ScNb2B6 (scandium niobium boride) [P6/mmm] was studied in BEEF-vdW, where its volume equals 9.4 Å³/atom.
Within GGA-PBEsol, CaZrBi2 [R-3m] (+2.4% uniaxial strain along [1-100], other dimensions held) is found to have a lowest optical phonon at the zone centre (negative if imaginary) of 83.08 cm⁻¹.
In experiments on TaKO3 (Pm-3m), the band gap is 3.5 eV (powder, diffuse reflectance). cubic TaKO3 (initialized in Pm-3m symmetry) was studied in DSH, where its calculated band gap equals 4.38 eV.
HfTiSnO6 (hafnium titanium tin oxide) [P312] was studied in HSE06, where its highest zone-centre vibration of the computed cell equals 739.5 cm⁻¹ and its energy of mixing from Ti2SnO6 and Hf2SnO6 in the P-31m structure equals 14.22 meV/atom.
Be2Zn3Se4Te [R3m] (-3% biaxial strain in the (11-20) plane) was studied in HSE06, where its lattice constant a equals 3.880 Å, its lattice constant c equals 47.01 Å, its density equals 5.213 g/cm³, its mean distance to the nearest neighbour equals 2.334 Å, its shortest distance from Be to its first shell of neighbours equals 2.178 Å and its longest distance from Be to its first shell of neighbours equals 2.417 Å.
Within LAK, Li2SiSe3 [Imm2] is found to have an energy of formation of -0.95 eV/atom.
Within r²SCAN+rVV10, intermetallic AgYPd2 [P4/mmm] is found to have a volume of 18.2 Å³/atom.
Within PBEsol+D3(BJ), InSbO3 [Pna2_1] (remark: doubtful) is found to have a mean electron mass of 0.95 m_e.
Within HSE03+SOC, SrPdSb (strontium palladium antimonide) [P6_3/mmc] is found to have a volume of 27.4 Å³/atom.
Within PET-MAD-S 1.6+D3(BJ) (machine-learned potential), InGa3Te2S2 [P3m1] is found to have a volume of 26.7 Å³/atom.
Within HSE06, Heusler GaMnCo2 [Fm-3m] (uniaxial strain ∥ [110]: -0.8%) (remark: doubtful) is found to have a volume of 13.5 Å³/atom.
Be3HgS3Te [R3m] was studied in SevenNet-l3i5 (machine-learned potential) (remark: without LO-TO splitting), where its top optical phonon equals 562 cm-1.
BaCaPt2O6 (barium calcium platinum oxide) [Amm2] was studied in MACE-MPA-0 (machine-learned potential), where its energy of formation equals -1.60 eV/atom.
SnCuAsSe [R3m] was studied in r²SCAN, where its energy of formation equals -0.23 eV/atom.
Hf3N (hafnium nitride) [R-3c] was studied in HSE06, where its calculated band gap equals 0.00 eV.
intermetallic LaTi2Ir2 [I4/mmm] was studied in r²SCAN, where its phonon-limited resistivity at 300 K equals 46.1 μΩ cm.
intermetallic ZrGaAl2 [I4/mmm] (under 20 GPa) was studied in r²SCAN, where its volume equals 15.2 Å³/atom.
intermetallic Ir2RhCu [Pmm2] was studied in GGA-PBEsol, where its density of states within about 0.2 eV of the Fermi level equals 1.026 states/eV per atom, its mean Fermi velocity equals 3.448 10⁵ m/s, its shear modulus (Hill average) equals 144.2 GPa, its Young's modulus (Hill average) equals 373.2 GPa, its Drude plasma energy (mean over directions) equals 5.821 eV and its resistivity times mean free path, ρλ (mean over directions) equals 6.797 10⁻¹⁶ Ω m².
PtTiNb2S8 [P3m1] (+2.4% biaxial strain in the (0001) plane) was studied in HSE12s+SOC, where its density of states within about 0.4 eV of the Fermi level equals 0.338 states/eV per atom.
RbPbH2 (rubidium lead hydride) [C2] was studied in HSE06 (remark: without LO-TO splitting), where its top optical phonon equals 1410 cm-1.
Within SevenNet-l3i5 (machine-learned potential), NaLiAu2F8 [C2/m] is found to have a volume of 15.1 Å³/atom.
Within SG4, intermetallic TiVMoRu [F-43m] is found to have an elastic Debye temperature of 470.3 K.
GaAlZn3CdAg2S8 [P1] was studied in BLYP+D3, where its energy of formation equals -1.09 eV/atom.
Within HSE06, RbCsTeF4Br2 [I-4m2] is found to have a shear modulus (Hill average) of 3.71 GPa, a Young's modulus (Hill average) of 10.10 GPa, a highest zone-centre vibration of the computed cell of 485.1 cm⁻¹, an energy of mixing from Rb2TeF4Br2 and Cs2TeF4Br2 in the I4/mmm structure of 2.569 meV/atom, a Poisson's ratio (Hill average) of 0.360 and a longitudinal speed of sound in a polycrystal of 2.205 km/s.